{"compound": "YbMg2Sb2", "space_group": "P-3m1, trigonal", "system": "+1.5% biaxial strain in the (0001) plane", "experimental value": "unstrained YbMg2Sb2 (P-3m1): volume 28.24 Å³/atom (diffraction)", "method": "DFT (r2SCAN)", "volume [A^3/atom]": 29}
{"compound": "zinc-blende gallium nitride", "system": "on the lattice of AlN", "experimental value": "unstrained GaN (F-43m): highest zone-centre phonon 552 cm⁻¹", "method": "DFT (PBEsol)", "remark": "without LO-TO splitting", "highest-frequency Γ mode without LO–TO splitting [cm^-1]": 600}
{"compound": "ilmenite nickel(II) titanate", "system": "-2.4% uniaxial strain along [1-100]", "experimental value": "unstrained NiTiO3 (R-3): volume 10.08 Å³/atom (diffraction)", "method": "rigid-ion Morse (force field)", "volume [A^3/atom]": 10}
{"compound": "HfZrS2Se2", "system": "two-dimensional crystal, -1% biaxial strain in its plane", "method": "DFT (PBE)", "theoretical band gap [eV]": 0.7}